DFT results

Compound  Symmetry  Theory  Bulk modulus B [GPa]  observed
Hf3N8Y5  R-3m, no. 166  DFT (PBEsol)  212  -
La6CoSn2  Fm-3m  r2SCAN meta-GGA  41  -
InO2W  R-3m, no. 166  r2SCAN meta-GGA  117  -
Bi12Ir4Sr  Im-3, no. 204  r2SCAN+rVV10  87  -
AgZn4  Immm, no. 71  r2SCAN meta-GGA  94  -
F2LuO2Y  R3m, no. 160  r2SCAN meta-GGA  153  -
Cu6MgS6  R-3m, no. 166  r2SCAN meta-GGA  81  -
Bi2In3O8  C2/m  r2SCAN meta-GGA  123  -
Tc2TiV  Fm-3m, no. 225  r2SCAN meta-GGA  243  -
chalcopyrite Ga0.5Al0.5As  -  r2SCAN+rVV10  76  -
OsSiTa  P-62m, no. 189  r2SCAN meta-GGA  282  -
B2Mo2Ru  P4/mbm, no. 127  r2SCAN meta-GGA  316  -
kesterite copper cadmium tin selenide  -  r2SCAN+rVV10  63  -
NaRhTe2  P-3m1, no. 164  r2SCAN+rVV10  51  -
CdHg2Se3  Imm2, no. 44  r2SCAN+rVV10  53  -
B18Ba2Sr  P4/mmm, no. 123  r2SCAN meta-GGA  151  -
Pd2Te3  R-3m  r2SCAN+rVV10  66  -
stannite-type Cu2GeMnSe4  -  r2SCAN meta-GGA  65  -
HfZr3N4  P-3m1  r2SCAN meta-GGA  260  -
barium hexafluorogermanate  R-3m, no. 166  r2SCAN meta-GGA  60  -
Cu5La2Pd  Cmcm, no. 63  r2SCAN meta-GGA  87  -
Ag2CdIn2S5  I-42d, no. 122  r2SCAN meta-GGA  59  -
AlAsIn2Se3  Cm, no. 8  r2SCAN+rVV10  38  -
AsCoOSm  P4/nmm, no. 129  r2SCAN meta-GGA  107  -
zincblende zinc selenide  -  r2SCAN meta-GGA  65  bulk modulus 64 GPa
ScW(PO4)3  R-3  r2SCAN meta-GGA  56  -
La12Ni23Rh36Be  P-6m2  r2SCAN meta-GGA  175  -
ordered Na2Se0.5S0.5  P4/mmm, no. 123  r2SCAN+rVV10  29  -
BaO6TeTi  P-31c, no. 163  r2SCAN meta-GGA  97  -
AlCu2La2  Immm, no. 71  r2SCAN meta-GGA  56  -
alpha-ScO(OH)  Pnma  r2SCAN+rVV10  113  bulk modulus 101 GPa (powder, in situ X-ray diffraction to 4.12 GPa)
Pd3S8Ta2  Pbam, no. 55  r2SCAN+rVV10  37  -